Calculated properties

rhombohedral La2NiZn [No. 160] by GGA-PBEsol (remark: without LO-TO splitting) => highest phonon wavenumber at q = 0 (without LO–TO splitting) 201 cm^-1
trigonal CaMgPd2Al2 [No. 164] by GGA-PBEsol (remark: without LO-TO splitting) => highest phonon wavenumber at q = 0 (without LO–TO splitting) 326 cm^-1
tetragonal Ni2Al [No. 139], same cell size and shape as Pt2Al by r²SCAN (remark: without LO-TO splitting) => highest phonon wavenumber at q = 0 (without LO–TO splitting) 213 cm^-1
lithium niobate-type ZnGeO3, uniaxial strain ∥ [11-20]: -1% by r²SCAN (remark: without LO-TO splitting) => highest phonon wavenumber at q = 0 (without LO–TO splitting) 756 cm^-1
monoclinic CsRbH4N2 [No. 6], biaxial ε_∥ = +3%, (001) plane by r²SCAN (remark: without LO-TO splitting) => highest phonon wavenumber at q = 0 (without LO–TO splitting) 3446 cm^-1
L12 FeCu3 [Pm-3m] by WC (remark: not the ground state; without LO-TO splitting) => highest phonon wavenumber at q = 0 (without LO–TO splitting) 280 cm^-1
Mg3CdO4 [Cmmm] by GGA-PBEsol (remark: without LO-TO splitting) => highest phonon wavenumber at q = 0 (without LO–TO splitting) 565 cm^-1
tetragonal Ru2Si3 [No. 139] by HSE (remark: without LO-TO splitting) => highest phonon wavenumber at q = 0 (without LO–TO splitting) 441 cm^-1
trigonal NiAuPb2 [No. 164] by vdW-DF2 (remark: without LO-TO splitting) => highest phonon wavenumber at q = 0 (without LO–TO splitting) 142 cm^-1
trigonal CaZn2P2 [No. 164], biaxial ε_∥ = -1.5%, (0001) plane by GGA-PBEsol (remark: without LO-TO splitting) => highest phonon wavenumber at q = 0 (without LO–TO splitting) 303 cm^-1
trigonal ZrMo3S5Te3 [No. 156] by r2SCAN+D3(BJ) (remark: without LO-TO splitting) => highest phonon wavenumber at q = 0 (without LO–TO splitting) 438 cm^-1
tetragonal Cd4S2SeTe [No. 121] by r²SCAN (remark: without LO-TO splitting) => highest phonon wavenumber at q = 0 (without LO–TO splitting) 264 cm^-1
orthorhombic Ge2N2O [No. 36], biaxial ε_∥ = +1.6%, (001) plane by r²SCAN (remark: without LO-TO splitting) => highest phonon wavenumber at q = 0 (without LO–TO splitting) 903 cm^-1
orthorhombic GdScO3 [No. 62], uniaxial strain ∥ [100]: +1% by rigid-ion Morse (force field) (remark: without LO-TO splitting) => highest phonon wavenumber at q = 0 (without LO–TO splitting) 724 cm^-1 [lab value: unstrained GdScO3 (Pnma): highest zone-centre phonon = 669 cm⁻¹ (single crystal, polarized Raman scattering at room temperature)]
Hf4AlSnC2 [P-6m2] by GGA-PBEsol (remark: without LO-TO splitting) => highest phonon wavenumber at q = 0 (without LO–TO splitting) 607 cm^-1
tetragonal Ti4WRu3 [No. 123] by SevenNet-l3i5 (machine-learned potential) (remark: without LO-TO splitting) => highest phonon wavenumber at q = 0 (without LO–TO splitting) 307 cm^-1
cubic Y6AlGaN2 [No. 225], shear strain of +4.5% between the [110] and [001] directions by PET-OMat-S (machine-learned potential) (remark: without LO-TO splitting) => highest phonon wavenumber at q = 0 (without LO–TO splitting) 428 cm^-1
hexagonal NiO2 [No. 186], biaxial ε_∥ = +1.5%, (0001) plane by vdW-DF-cx (remark: doubtful: it relaxed to a cell whose proportions differ from the given one's by over 8%; without LO-TO splitting) => highest phonon wavenumber at q = 0 (without LO–TO splitting) 642 cm^-1
hexagonal TaGeSe2 [No. 187] by HSE (remark: without LO-TO splitting) => highest phonon wavenumber at q = 0 (without LO–TO splitting) 293 cm^-1
Ni2In-type MnCoGe, uniaxial strain ∥ [11-20]: +3% by r²SCAN (remark: without LO-TO splitting) => highest phonon wavenumber at q = 0 (without LO–TO splitting) 304 cm^-1
Mg3CuS3Se [Cm], on the lattice of Mg3CdS3Se by GGA-PBEsol (remark: without LO-TO splitting) => highest phonon wavenumber at q = 0 (without LO–TO splitting) 319 cm^-1
orthorhombic CoNiCuAl3 [No. 38] by MACE-MPA-0 (machine-learned potential) (remark: without LO-TO splitting) => highest phonon wavenumber at q = 0 (without LO–TO splitting) 360 cm^-1
triclinic InBiTa2O8 [No. 2], biaxial ε_∥ = -1.6%, (001) plane by r²SCAN (remark: without LO-TO splitting) => highest phonon wavenumber at q = 0 (without LO–TO splitting) 871 cm^-1
tetragonal LiBiF4 [No. 141] by r²SCAN (remark: without LO-TO splitting) => highest phonon wavenumber at q = 0 (without LO–TO splitting) 455 cm^-1
ZrRh2Li [P4/mmm] by GGA-PBEsol (remark: without LO-TO splitting) => highest phonon wavenumber at q = 0 (without LO–TO splitting) 456 cm^-1
orthorhombic Ti3In5 [No. 47] by MACE-MPA-0 (machine-learned potential) (remark: without LO-TO splitting) => highest phonon wavenumber at q = 0 (without LO–TO splitting) 196 cm^-1
rhombohedral Pt2Cu3 [No. 166], biaxial ε_∥ = +1.2%, (0001) plane by r²SCAN (remark: without LO-TO splitting) => highest phonon wavenumber at q = 0 (without LO–TO splitting) 250 cm^-1
rhombohedral Ti2NbTa3N6 [No. 146] by PET-OMat-S (machine-learned potential) (remark: without LO-TO splitting) => highest phonon wavenumber at q = 0 (without LO–TO splitting) 542 cm^-1
tetragonal TaMo8 [No. 139], external pressure of 1.5 GPa by EAM (force field) (remark: without LO-TO splitting) => highest phonon wavenumber at q = 0 (without LO–TO splitting) 255 cm^-1
tetragonal Ag2InAlSe4 [No. 82] by PET-OMAD-S+D3(BJ) (machine-learned potential) (remark: without LO-TO splitting) => highest phonon wavenumber at q = 0 (without LO–TO splitting) 354 cm^-1
In2GaAsSb2 [I-4m2] by r²SCAN (remark: without LO-TO splitting) => highest phonon wavenumber at q = 0 (without LO–TO splitting) 213 cm^-1
orthorhombic BFCl2 [No. 63], external pressure of 3 GPa by rVV10 (remark: without LO-TO splitting) => highest phonon wavenumber at q = 0 (without LO–TO splitting) 1203 cm^-1